First-principles data

PBEsol gives Co3Ni2(001) (space group C2/m) (3.9 Å thick film) an electron work function of 4.5 eV.

PBE predicts that PdSi (space group P2_13) has a volume of 15 A^3/atom. As measured, PdSi (Pnma) has a volume of 14.51 Å³/atom (diffraction).

PET-OMat-S (machine-learned potential) gives Sn3SeTe2 (space group P-3m1) a volume of 31 A^3/atom.

PBEsol predicts that Cu6In3Sc2GaO12 (space group P-31m) has a ρ_calc of 5.793 g/cm^3, a mean NN distance of 1.899 angstrom, a unit cell dimension a of 5.578 angstrom, a lattice parameter c of 11.46 angstrom, a mean bond length at the Ga site for 6-fold coordination of 2.028 angstrom and a mean bond length at the Sc site for 6-fold coordination of 2.137 angstrom.

rigid-ion Morse (force field) gives Sc2ZnO4 spinel a volume of 12 A^3/atom.

r2SCAN gives a neutral Nb-on-Ti antisite (site 1 of 2) in Ti2NbTa2C5 (space group Cm) (30-atom supercell, referenced to the pure elements) (remark: doubtful: it includes the strain energy of another functional's geometry) a formation enthalpy of 0.9 eV.

HSE06 gives a two-dimensional crystal of Ge4SSeTe2 (space group P2_1/m) (2 layers thick) a calculated band gap of 1.0 eV.

PBE predicts that a Ga-for-Ru substitution in RuO2 (space group P4_2/mnm) (1 out of 8) has a DOS within ~0.4 eV of E_F of 0.640 states/eV per atom.

optB88-vdW predicts that Ti3CN2(010) (space group Immm) (8.5 Å thick film) has a calculated band gap of 0.0 eV.

LDA gives a neutral Zr-site vacancy in Sr2ZrTiO6 (space group I4/m) (40-atom supercell, referenced to the pure elements) (remark: doubtful: it includes the strain energy of another functional's geometry) a formation enthalpy of 17.0 eV.

PBEsol predicts that a film with its surfaces parallel to the (001) planes of Rh2Al9 (thickness ≈ 9 Å, Pt substituted for the outermost Al) has a DOS within ~0.2 eV of E_F of 0.460 states/eV per atom.

PBE gives a two-dimensional crystal of Ta2VS6 a DOS within ~0.4 eV of E_F of 0.577 states/eV per atom, a near-E_F spin polarization of -6.11 % and a highest spin moment of any atom of 0.672 μ_B.

PBEsol predicts that HfTiN(100) (space group Pmn2_1) (6.2 Å thick film) has a mean NN distance of 2.023 angstrom, a separation of the film's two opposite outermost atomic planes of 4.578 angstrom and a minimum interatomic distance of 1.898 angstrom.

PBEsol gives a Mn-for-Co substitution (site 1 of 5) in Fe3Co5Pt8 (space group Amm2) (doped with 10% manganese) a unit cell dimension a of 2.676 angstrom, a unit-cell parameter b of 5.353 angstrom, a lattice parameter c of 29.51 angstrom, an average nearest-neighbor distance at the 12-coordinate dopant site of 2.662 angstrom and a ΔV/V (per-atom volumes) of 0.627 %.

MACE-MPA-0 (machine-learned potential) predicts that a neutral Hf-site vacancy (site 1 of 2) in Hf2GeSiO8 (space group I-4) (24-atom supercell, referenced to the pure elements) has a formation enthalpy of 16.7 eV.

PBE+D3(BJ) predicts that a Pb-for-Bi substitution (5-fold site) in beta-BiI (1 out of 12) (remark: doubtful) has a total spin magnetic moment of the cell of 0.498 μ_B and a highest spin moment of any atom of 0.112 μ_B.

r2SCAN gives delta′-Ti2N(100) (4.1 Å thick film) a γ_surf of 2.0 J m⁻².

PBE predicts that FeNi3ZnAl3(110) (space group P4mm) (8.3 Å thick film) has a mean NN distance of 2.461 angstrom, a separation of the film's two opposite outermost atomic planes of 6.496 angstrom and a minimum interatomic distance of 2.386 angstrom.

revPBE gives the (11-20) surface of Al2AsBi (space group R3m) (6.3 Å film) (remark: doubtful: it includes the strain energy of another functional's geometry) a γ_surf of 0.4 J m⁻².

PET-OMat-S (machine-learned potential) predicts that RbKBaSr5 (space group Amm2) has a volume of 61 A^3/atom.

PBEsol+D3(BJ) predicts that Ca3AsPO8 (space group R3m) (remark: doubtful) has a harmonic mean of the directional hole effective masses of 2.012 m_e.

PBE gives α-cristobalite SiO2(100) (space group P4_12_12) (5.1 Å thick film) a γ_surf of 0.7 J m⁻². In the lab, SiO2 (amorphous) shows a mean surface energy of 0.26 J/m² (siloxane (Si-O-Si) surface).

PBEsol predicts that a neutral F interstitial defect in Zn2SSe (space group P3m1) (+3% biaxial strain in the (0001) plane, 36-atom supercell) has a largest displacement of a host atom of 0.270 angstrom.

PET-MAD-S 1.6 (machine-learned potential) predicts that Na2BrF (space group P4/mmm) has an E_form of -2.2 eV/atom.